First-principles data

rhombohedral WSSe (R3m) was studied in rVV10 (remark: doubtful: it includes the strain energy of another functional's geometry), where its formation energy equals -0.65 eV per atom.
Within vdW-DF2, v_Br[0] (site 4 of 4) in monoclinic ordered Hf0.5Zr0.5Br4 (P2) (30-site supercell) is found to have a net spin moment of the cell of 1 μB and a largest spin moment on one atom of 0.420 μB.
Within GGA-PBEsol, a neutral Fe vacancy in La2FeAlO6 (R-3) (40-atom cell, from the pure elements) (remark: doubtful) is found to have a formation energy of 2.45 eV.
I substituting for S (site 4 of 5) in TaSn2S5Se (P3m1) (1 in 20) was studied in r²SCAN+D3(BJ), where its density of states within about 0.4 eV of the Fermi level equals 0.189 states/eV per atom.
Within LDA, a (001) slab of tetragonal NaBH4 (P4_2/nmc) (8.7 Å thick film) is found to have an ionization potential of 6.83 eV.
Within LDA, a sheet of Fe2SSe (P4mm) (2 layers) (remark: doubtful) is found to have a density of states within about 0.2 eV of the Fermi level of 0.632 states/eV per atom.
HfZr3N4 (Pm-3m) was studied in PET-OMat-S (machine-learned potential), where its transverse speed of sound in a polycrystal equals 3.864 km/s and its elastic Debye temperature equals 559.2 K.
A (10-10) slab of wurtzite AlP (16.7 Å thick film) was studied in HSE06@PBE, where its theoretical band gap equals 2.57 eV. Experiment gives bulk AlP (adamantine, F-43m) a band gap of 2.41 eV (300 K).
Within GGA-PBE, a 2D sheet of Bi2Sb4Se2Te7 (remark: doubtful) is found to have an electron affinity of 4.62 eV.
Cl_C (next to 2 Nb and 4 Ta) in monoclinic NbTaC (P2/m) (biaxial ε∥ = +1% in (001) ∥ {10-10}_hex of the parent lattice, 25% Cl-doped) was studied in GGA-PBE, where its density of states within about 0.4 eV of the Fermi level equals 0.491 states/eV per atom.
A (100) slab of monoclinic NiCoGeSi (P2_1) (13.7 Å thick film) was studied in r²SCAN+rVV10, where its theoretical band gap equals 0.00 eV.
Within PBE+rVV10L, the (10-10) surface of ScInGa2O6 (P-3m1) (5.7 Å film) is found to have a theoretical smallest direct gap of 2.169 eV.
Within GGA-PBE, a (110) slab of orthorhombic MoW2 (Cmme) (6.4 Å thick film) (remark: doubtful: it includes the strain energy of another functional's geometry) is found to have a surface energy of 3.40 J/m².
A 2D sheet of β-GaS (P6_3/mmc) (2L) was studied in LDA, where its ionization potential equals 6.08 eV. As measured, GaS (P63/mmc) has an ionisation energy of 6.5 eV (ultraviolet photoemission in ultrahigh vacuum).
Within GGA-PBE, ScGaO3 (R32) is found to have a theoretical band gap of 3.93 eV.
V_Ge[0] (site 7 of 7) in trigonal Ge7C (P3m1) (32-atom cell, C-rich growth conditions) was studied in GGA-PBE (remark: doubtful: it includes the strain energy of another functional's geometry), where its formation energy equals 1.57 eV.
Within GGA-PBEsol, a (10-10) slab of hexagonal ordered Sn0.5Ge0.5 (P6_3mc) (film thickness: 11.2 Å, termination: H) is found to have a surface energy relative to the bulk and H2 molecules of 0.379 J/m².
Within r²SCAN, zincblende CdS is found to have a bulk modulus of 61 GPa. As measured, CdS (hexagonal, P63mc) has a bulk modulus of 59 GPa (polycrystal, 293 K).
Ir_Pt in trigonal NiPtCo (P3m1) (1 of 9 replaced) was studied in rev-vdW-DF2 (remark: doubtful: it includes the strain energy of another functional's geometry), where its substitution energy equals 0.17 eV.
Within SCAN, tetragonal ordered ZnTe0.25Se0.25S0.5 (P-42m) is found to have a volume of 22.2 Å³ per atom.
A slab model of the (001) surface of TaB (about 8 Å thick, with molybdenum in place of the outermost tantalum) was studied in BLYP, where its work function equals 3.78 eV.
A (100) slab of tetragonal NiCoFe (I4mm) (3.7 Å thick film) was studied in GGA-PBE, where its surface energy equals 2.32 J/m².
Within GGA-PBEsol, a (110) slab of tetragonal ZnSnMg2O4 (I4mm) (6.5 Å thick film) is found to have an ionization potential of 4.50 eV.
Within rVV10, 1T-CrTe2 (P-3m1) is found to have a lattice constant a of 3.869 Å, a lattice constant c of 6.172 Å, a density of 6.377 g/cm³, a mean distance to the nearest neighbour of 2.723 Å and a mean spacing of the layers of 6.172 Å. In the lab, it shows a = 3.79, c = 6.1 Å (1T, quoted from earlier experiment).